r2SCAN predicts that HgWO4 (#13) has a DOS effective mass of electrons mde of 2.63 m₀, an electron effective mass in the lightest direction of 0.48 m₀, a m*e along the heaviest axis of 3.87 m₀, a splitting between the lowest and next conduction bands at the conduction band minimum of 1.19 eV, a hole density-of-states effective mass of 2.47 m₀ and a mh* along the lightest direction of 0.52 m₀.
PBEsol+DMFT at 600 K, paramagnetic predicts that CrSiTe3 (#148) (double counting: following, kelvin: 600) has a band gap of the paramagnetic state from DMFT of 0.6 eV, a largest long-lived local moment along one axis in paramagnetic DMFT of 3.4 μB and a largest instantaneous local magnetic moment along one axis from DMFT of 3.63 μB. Experiment gives CrSiTe3 (layered rhombohedral R-3) a band gap of 0.4 eV (single crystal, 300 K, UV-visible absorption).
r²SCAN, for the best-conducting or the mean polarisation predicts that Li3Zn (#225) has a lowest plasmon energy for the electric field along the most conductive direction or averaged over directions of 10.14 eV.
r2SCAN gives LaAu3In4 (P4/mmm) (species: O2) an energy release (−ΔE) on reactive uptake of O2 of 9.34 eV per molecule and an O2 uptake by weight in the first reaction step of 1.1 %.
r²SCAN+rVV10 gives Ra2ZrTe4 (#139) a calculated density of 6.28 g/cm3, a formation energy with respect to competing phases of 59 meV atom⁻¹ and a cohesive energy of 4.30 eV atom⁻¹.
r²SCAN+rVV10 predicts that (HF)2(OF2) (Cm) has a ΔEf of -0.95 eV atom⁻¹.
r2SCAN predicts that Co2NiSi6 (#164) has a ΔEf of -0.42 eV atom⁻¹.
r2SCAN gives KCaH3 (#62) a calculated density of 1.56 g/cm3, a formation energy with respect to competing phases of 34 meV atom⁻¹ and a cohesive energy of 2.47 eV atom⁻¹.
HSE06 gives RaGeO3 (#15) a calculated smallest direct band-gap energy Eg,dir of 5.15 eV.
r2SCAN gives BaZn2O3 (#36) a ΔEf of -2.05 eV atom⁻¹.
r2SCAN gives CaNiO3 (#148) a static dielectric constant ε0 of 12.5.
r2SCAN predicts that SrNiGeH (#129) has a cell volume per atom of 17.6 Å3/atom.
r2SCAN gives CaAgPb (#187) a magnetic moment per atom of 0.00 Bohr magnetons per atom.
r2SCAN gives Ba2SrWO6 (#225) a ΔEf of -2.97 eV atom⁻¹.
r2SCAN gives shandite Co3In2S2 a calculated density of 7.03 g/cm3, a formation energy with respect to competing phases of 74 meV atom⁻¹, a cohesive energy of 3.88 eV atom⁻¹ and a density of states at the Fermi energy of 0.07 per eV per atom.
r²SCAN+rVV10 gives HfOS (P4/nmm) a magnetic moment per atom of 0.00 Bohr magnetons per atom.
r²SCAN+rVV10 gives TlGaSe2 (#140) an electron effective mass m* of 0.37 m₀.
r²SCAN+rVV10 gives α-SnS (Pnma) a magnetic moment per atom of 0.00 Bohr magnetons per atom.
r2SCAN gives SrAg4As2 (R-3m) a ΔEf of -0.38 eV atom⁻¹.
PBEsol predicts that LiPt2 (#227) has a calculated density of 13.31 g/cm3 and a density of states at the Fermi energy of 0.36 per eV per atom.
r2SCAN predicts that LaRhGe3 (I4mm) has a maximum phonon frequency ω_max at the Gamma point (no NAC) of 254 cm^-1, a minimum optical vibrational frequency of 99 cm^-1 and a ν(La) for oscillation in unison with its own images of 98 cm^-1. In experiments on it, the highest zone-centre phonon is 267.1 cm⁻¹ (body-centred tetragonal, non-centrosymmetric, single crystal, 10 K, Raman scattering).
HSE06 gives LiHg2TaF8 (C2/c) a high-frequency dielectric constant of 2.36, a lowest optical phonon frequency at Γ of -36 cm^-1 and a wavenumber of the highest vibrational mode at the Brillouin zone center with TO–LO splitting of 698 cm^-1.
r2SCAN gives Ti20Al12N13 (#156) a calculated density of 4.25 g/cm3, a formation energy with respect to competing phases of 39 meV atom⁻¹, a cohesive energy of 5.75 eV atom⁻¹ and a density of states at the Fermi energy of 0.39 per eV per atom.
r2SCAN gives La3GaN (#167) an electrical resistivity due to phonon scattering at 300 K in the direction of highest conductivity, calculated with r²SCAN of 62.68 μΩ-cm, a ρ_max/ρ_min over crystal directions in r2SCAN of 1.08, a phonon-limited resistivity at 77 K from the Ziman formula (r2SCAN) of 12.86 μΩ-cm, a r2SCAN phonon-limited TCR at 300 K of 0.354 % per K, an electron transport lifetime τtr at 300 K (Drude model, r2SCAN) of 7.6 fs and a Drude plasma frequency calculated with r2SCAN of 3.17 eV.